Simulation summary

Within r²SCAN0, Ba3Se7Th (space group Imm2, no. 44) is found to have a theoretical Eg of 2.78 eV.
Within r²SCAN+rVV10, LuCo3B2 (space group P6/mmm) is found to have an a of 4.958 angstrom and a length of lattice vector c of 2.923 angstrom. Experiment gives LuCo3B2 (P6/mmm) a = 4.959, c = 3.035 Å (diffraction).
CsCuS6 (space group P-1, no. 2) was studied in HSE06, where its a equals 7.538 angstrom, its b-axis lattice constant equals 11.224 angstrom, its length of lattice vector c equals 11.346 angstrom, its unit-cell parameter α equals 75.32 deg, its angle β between lattice vectors a and c equals 84.04 deg and its γ equals 77.87 deg.
Within PBEsol, LiO4Ti2 spinel (remark: the same as without the splitting, since it is a metal in PBEsol) is found to have an ω_max(Γ) with LO-TO splitting of 628 1/cm.
Within r²SCAN+D4, rock-salt BaO (space group Fm-3m) is found to have an ω_max(Γ) with LO-TO splitting of 407 1/cm and a LO phonon frequency at Γ of 407 1/cm. In the lab, it shows a zone-centre LO phonon of 425 cm⁻¹ (cubic).
Within optB86b-vdW, rutile-type CrO2 is found to have an a of 4.415 angstrom and a length of lattice vector c of 2.909 angstrom. In the lab, it shows a = 4.41, c = 2.91 Å (tetragonal).
Within BLYP, orthorhombic InO4V is found to have a cell volume per atom of 14.7 A^3/atom. As measured, InO4V (Cmcm) has a volume of 13.53 Å³/atom (diffraction).
eitelite C2MgNa2O6 was studied in r²SCAN0, where its theoretical Eg equals 7.94 eV.
SmRh2 (space group Fd-3m) was studied in PBE0, where its a equals 7.531 angstrom. Experimentally, SmRh2 (Fd-3m) has a = 7.537 Å (powder X-ray diffraction at room temperature).
spinel Ga2O4Zn was studied in RPBE, where its incompressibility equals 155 GPa. Experiment gives it a bulk modulus of 233 GPa (spinel).
DyFeO3 (space group Pnma) was studied in PBE (remark: in its own antiferromagnetic order; 4f moments left out), where its total magnetic moment per atom equals 0.00 μB per atom.
Within PBEsol, Ge3NaP3 (space group Pmc2_1, no. 26) is found to have a cell volume per atom of 22.3 A^3/atom. In experiments on Ge3NaP3 (Pmc21), the volume is 22.51 Å³/atom (93 K, diffraction).
Within PBE0, B1 LaSe is found to have an a of 6.076 angstrom. Measurements on LaSe (Fm-3m) find a = 6.06 Å (rock-salt).
Within PET-OMat, Reuss's bound at 300 K, on a structure that the potential relaxed and DFT didn't, rutile F2Mn (space group P4_2/mnm, no. 136) is found to have an incompressibility of 78 GPa. In the lab, it shows a bulk modulus of 89.1 GPa (rutile, 293 K, isothermal, Hill average of single-crystal constants, pulse ultrasonic).
Ni3S2 (space group R32) was studied in revPBE+D3 (remark: D3 may have made this false), where its spin moment per Ni atom equals 0.00 Bohr magnetons.
monoclinic GaSe2Tl (space group C2/c, no. 15) was studied in BLYP (remark: it relaxed far from the starting structure), where its a equals 11.353 angstrom, its b-axis lattice constant equals 11.417 angstrom, its length of lattice vector c equals 16.633 angstrom and its angle β between lattice vectors a and c equals 100.01 deg. Measurements on it find a = 10.772, b = 10.771, c = 15.636 Å (monoclinic layered, literature crystal structure, on the paper's own axes).
Within rev-vdW-DF2, matlockite-type BaClF is found to have an incompressibility of 47 GPa. When BaClF (P4/nmm) is measured, the bulk modulus is 45 GPa (powder, high-pressure X-ray diffraction).
tongbaite (C2Cr3) was studied in rev-vdW-DF2, where its incompressibility equals 331 GPa. As measured, it has a bulk modulus of 292 GPa (powder, synchrotron XRD in a diamond anvil cell to 44.5 GPa).
Within optB88-vdW, rock-salt NTb is found to have an enthalpy of formation of -1.91 eV atom⁻¹. Measurements on NTb (Fm-3m) find a formation enthalpy of -332 kJ/mol, or -1.72 eV/atom (rock salt).
Within HSE06, Ce15B8N25 (space group R-3c) (on the r2SCAN structure) is found to have a theoretical Eg of 0.00 eV.
B2Bi2O7Zn (space group Pba2, no. 32) was studied in HSEsol, where its a equals 10.737 angstrom, its b-axis lattice constant equals 10.930 angstrom and its length of lattice vector c equals 4.857 angstrom. Experiment gives B2Bi2O7Zn (Pba2) a = 10.823, b = 11.016, c = 4.884 Å (293 K, diffraction, on the paper's own axes).
orthorhombic Cs2O4S was studied in LDA (remark: without LO-TO splitting), where its maximum zone-center phonon frequency (no LO-TO splitting) equals 1136 1/cm.
FeSi-type CoSi was studied in r²SCAN+D3, where its total magnetic moment per atom equals 0.00 μB per atom.
Within BLYP, CInTi2 MAX phase (remark: without LO-TO splitting) is found to have a maximum zone-center phonon frequency (no LO-TO splitting) of 583 1/cm.
Within AM05, Ag (space group Fm-3m, no. 225) is found to have a cell volume per atom of 16.6 A^3/atom. Experimentally, it has a volume of 16.87 Å³/atom (diffraction).
Within BLYP, c-Si is found to have a static εr of 12.6. Measurements on Si (Fd-3m) find a static permittivity of 11.9 (bulk).
AlC3Ta4 MAX phase was studied in PBE, where its cell volume per atom equals 12.9 A^3/atom. Experimentally, it has a volume of 12.64 Å³/atom (293 K, diffraction).
delta-H2Y was studied in r²SCAN+rVV10, where its a equals 5.188 angstrom. In the lab, it shows a = 5.205 Å (CaF2 type).
Within HSE06+D3, CuRb2S4V (space group Fddd, no. 70) is found to have a cell volume per atom of 24.8 A^3/atom. When it is measured, the volume is 26.55 Å³/atom (293 K, diffraction).
NdB6 (space group Pm-3m) was studied in revPBE+D3, where its modulus of elasticity in shear (isotropic) equals 115 GPa, its polycrystalline Young's modulus E equals 286 GPa, its Poisson coefficient ν in the isotropic approximation equals 0.238, its single-crystal elastic constant C11 equals 485 GPa, its single-crystal elastic constant C12 equals 29.8 GPa and its single-crystal elastic constant C13 equals 29.8 GPa. In the lab, it shows a C11 of 469 GPa (single crystal, 200 K, ultrasonic) and a C12 of 73 GPa (single crystal, 200 K, ultrasonic).
Within revPBE, cubic perovskite F3KZn is found to have an enthalpy of formation of -2.44 eV atom⁻¹.
Within PBEsol, Bi7F11O5 (space group C2, no. 5) is found to have a cell volume per atom of 14.8 A^3/atom. Measurements on it find a volume of 14.85 Å³/atom (293 K, diffraction).